Computed values

cubic ScZr3O (Pm-3m) by PBEsol -> DOS within ~0.4 eV of EF 0.969 states/eV per atom, polycrystalline shear modulus in the Voigt-Reuss-Hill approximation 64.04 GPa, Young's modulus E in the Hill approximation 164.1 GPa, elastic constant C11 198.3 GPa, elastic constant C12 88.68 GPa, elastic constant C44 71.06 GPa
monoclinic Co4Si5 (P21/m), substitutional Ru impurity at the Co site (site 1 of 4), 1 in 16 by r²SCAN+rVV10 -> DOS within ~0.4 eV of EF 0.349 states/eV per atom
orthorhombic ordered Cu2Te0.5Se2.5 (Pmmn), neutral Te vacancy, 40-atom cell by HISS -> DOS within ~0.4 eV of EF 0.376 states/eV per atom
tetragonal Nb2PtNi (P4/mmm), substitutional Al impurity at the Ni site, 1 in 8 by r2SCAN -> DOS within ~0.4 eV of EF 0.666 states/eV per atom
tetragonal La3CuN3 (P4/mmm), neutral N vacancy (next to 1 Cu), 28-atom cell by r2SCAN -> DOS within ~0.4 eV of EF 0.275 states/eV per atom
rhombohedral CoAg (R-3m), substitutional Ru impurity at the Co site, 1 in 16 by PBEsol -> DOS within ~0.4 eV of EF 1.100 states/eV per atom, spin polarisation near the Fermi level -70.13 %, total magnetization of the cell 27.14 μ_B, largest single-site spin moment (m_max) 1.809 μ_B
hexagonal Sc3CoIn (P63/mmc) by r2SCAN -> DOS within ~0.4 eV of EF 0.783 states/eV per atom
WAlN2 (P3m1), neutral Al vacancy (site 1 of 2), 32-atom cell by r²SCAN+SOC -> DOS within ~0.4 eV of EF 0.263 states/eV per atom
Ru2Al3 (I4/mmm) by rev-vdW-DF2 -> DOS within ~0.4 eV of EF 0.334 states/eV per atom
L12 CoPt3 by optB88-vdW -> DOS within ~0.4 eV of EF 1.361 states/eV per atom, spin polarisation near the Fermi level -43.24 %, largest single-site spin moment (m_max) 1.870 μ_B [measured: ordered moment = 1.64 μB (for Co, polarized neutron diffraction)]
trigonal Pd2Si (P31m), substitutional Mg impurity at the Pd site (4-fold site), 1 in 18 by PBEsol -> DOS within ~0.4 eV of EF 0.174 states/eV per atom
In2CS (R-3m) by PBEsol -> DOS within ~0.4 eV of EF 0.287 states/eV per atom
orthorhombic Ca2Ru2O7 (Imma), substitutional Fe impurity at the Ru site (site 1 of 2), 1 in 8 by BEEF-vdW (remark: doubtful) -> DOS within ~0.4 eV of EF 0.519 states/eV per atom, spin polarisation near the Fermi level 8.20 %, total magnetization of the cell 0.792 μ_B, largest single-site spin moment (m_max) 2.276 μ_B
tetragonal Ba2Zn7Al (P-4m2), substitutional Au impurity at the Zn site (site 4 of 5), 14.3% Au by PBEsol -> DOS within ~0.4 eV of EF 0.603 states/eV per atom
Ag3Br3Cl2 (Cm) by TM -> DOS within ~0.4 eV of EF 0.443 states/eV per atom
hexagonal UPdSn (P63/mmc), neutral U vacancy, 36-atom cell by PBEsol -> DOS within ~0.4 eV of EF 1.460 states/eV per atom, spin polarisation near the Fermi level 46.89 %, total magnetization of the cell 28.23 μ_B, largest single-site spin moment (m_max) 2.211 μ_B
hexagonal Zr5InPb3 (P63/mcm), substitutional Cd impurity at the In site, 1 in 4 by r²SCAN+SOC -> DOS within ~0.4 eV of EF 0.665 states/eV per atom
tetragonal Sc4BiSb2 (I-42d) by r2SCAN -> DOS within ~0.4 eV of EF 0.959 states/eV per atom
monoclinic VSnPt2Se8 (P2/m) by r²SCAN+rVV10 -> DOS within ~0.4 eV of EF 0.340 states/eV per atom, spin polarisation near the Fermi level 41.04 %, largest single-site spin moment (m_max) 1.681 μ_B
trigonal Ti8In2C3N3 (P-3m1), substitutional Al impurity at the In site, 12.5% Al by r²SCAN+D3(BJ)-ATM -> DOS within ~0.4 eV of EF 0.324 states/eV per atom
trigonal ZrWMo2S8 (P3m1) by LDA -> DOS within ~0.4 eV of EF 0.151 states/eV per atom
Ca3LaY3Te8 (R-3m) by HSEsol -> DOS within ~0.4 eV of EF 0.277 states/eV per atom
BaSrNiSbO6 (F-43m) by TM -> DOS within ~0.4 eV of EF 0.177 states/eV per atom
TaCoSi (Pnma), neutral Co-on-Si antisite, 24-atom cell by r2SCAN -> DOS within ~0.4 eV of EF 0.540 states/eV per atom